Computed values

formula	space group	system	method	cell volume per atom [A^3/atom]	measured
CaCO3 (calcium carbonate)	P63/mmc	-	r2SCAN	14.8	CaCO3 (R-3c): volume 12.23 Å³/atom (298 K, diffraction)
Hf3N5Ti	Cm	-	r2SCAN	12.2	-
Cd3Te4Zn	P-43m	-	r²SCAN+rVV10	32.9	-
Au2SbV	I4/mmm	-	r²SCAN+rVV10	18.4	-
La2SiN2S2	P-1	-	r²SCAN+rVV10	20.9	-
LiCa2CuNi6O16	P1	-	r²SCAN+U	11.8	-
AgCa2Ni	P2/m	-	r2SCAN	25.7	-
AgF5Fe	P-1	-	r²SCAN+U	14.0	-
S5TaY2	C2/m	-	r²SCAN+rVV10	19.6	-
Ge5SSe4	Cmcm	-	r²SCAN+rVV10	25.8	-
Fe3Pd5	Cmmm	-	r2SCAN	14.1	-
Al3Mn2	I4/mmm	spin polarization neglected	r²SCAN+rVV10	13.0	-
NaCoTaO4	P21/c	-	r²SCAN+U	11.2	-
NNi6Y3	C2/m	-	r2SCAN	15.0	-
AuSb3Ti2Zn	C2	-	r²SCAN+rVV10	20.1	-
NiO6Sc3	P1	-	r²SCAN+U	11.3	-
Be4SiO3N2	I-4m2	-	r2SCAN	7.5	-
HgMgSn2Sr2	P3m1	-	r²SCAN+rVV10	29.0	-
CuFeO8Rh4	F-43m	-	HSE06	11.0	-
Ir3In3B	P-62m	-	r²SCAN+rVV10	16.6	-
NbRuIn2Sn3	P42/mcm	-	r2SCAN	21.8	-
Bi6Si3Ta10	C2	spin polarization neglected	r²SCAN+rVV10	22.9	-
Ga2Mo5	P2/m	spin polarization neglected	r2SCAN	15.1	-
As8CdSi4Zn3	P1	-	HSE06	22.3	-